Calculated properties

GeSi3O8 in Cmmm, #65, Vac_O^× defect (site 2 of 3), 24-atom supercell, referenced to the pure elements by DFT-r2SCAN (remark: doubtful) => formation energy 6.91 eV
CdAl2HfO6 in P-3m1, #164, Ag_Cd defect, 1 of 4 replaced by DFT-PBE => substitution energy 2.86 eV
WMoSe4 in P-6m2, #187, Re_Mo defect, 1 of 4 replaced by DFT-HSE06 => computed widest gap near the Fermi level 0.655 eV, computed gap between filled and empty levels 0.000 eV, largest spin moment on one atom 0.400 μB; vs experiment: Mo0.5W0.5Se2 (monolayer, P63/mmc): optical gap 1.57 eV (monolayer, 300 K, photoluminescence)
Sr2Ca2SiGe (100) surface in Pmn21, #31, 9.8 Å thick film by DFT-PBEsol => computed band gap 0.23 eV
PdNi (001) surface in Pmmn, #59, 21.6 Å thick film by DFT-PBE => work function 4.63 eV
ScBN2 in C2/m, (001) surface, 9.9 Å film by DFT-PBE => computed band gap 0.00 eV
Al2Ga2Te2SeS, ultrathin sheet by DFT-PBEsol => mean distance to the nearest neighbour 2.444 Å, height between the outermost atoms 5.250 Å, lattice constant a 3.877 Å, lattice constant b 6.641 Å, mean distance from Ga to its 4 nearest neighbours 2.525 Å, mean distance from Al to its 4 nearest neighbours 2.523 Å
MgZnSe2 (11-20) surface in R3m, #160, 6.1 Å thick film by MACE-MPA-0 (machine-learned potential) => surface energy 0.39 J/m2
HfCoNiSi2 in I-4m2, (100) surface, 7.5 Å film by DFT-PBE => work function 4.46 eV
AuGa, thin film exposing the (001) face, ≈9-Å-thick layer by DFT (LDA) (remark: doubtful) => density of states within about 0.2 eV of the Fermi level 0.381 states/eV per atom
CaI2 (001) surface in Pnnm, #58, 11.4 Å thick film by DFT-PBEsol => surface energy 0.29 J/m2
InAlAsBi in Pmm2, neutral Bi-on-Al antisite, 32-atom cell, from the pure elements by DFT-PBEsol => formation energy 1.11 eV
TiNbAlC in P-6m2, Sn substituting for Al (next to 6 Al and 6 Ti), 12.5% Sn by DFT-PBEsol => density of states within about 0.4 eV of the Fermi level 0.351 states/eV per atom
Ge2SSe3, neutral Se vacancy (site 3 of 3) in a sheet, 36-atom cell, from the pure elements by DFT-PBEsol => formation energy 0.05 eV
In2AlAsSb2 (11-20) surface in P3m1, #156, 6.7 Å thick film by DFT-PBEsol (remark: doubtful: it includes the strain energy of another functional's geometry) => surface energy 0.56 J/m2
KNaNiF6 in F-43m by DFT-r2SCAN (remark: doubtful) => hole mass (harmonic mean over directions) 6.140 m_e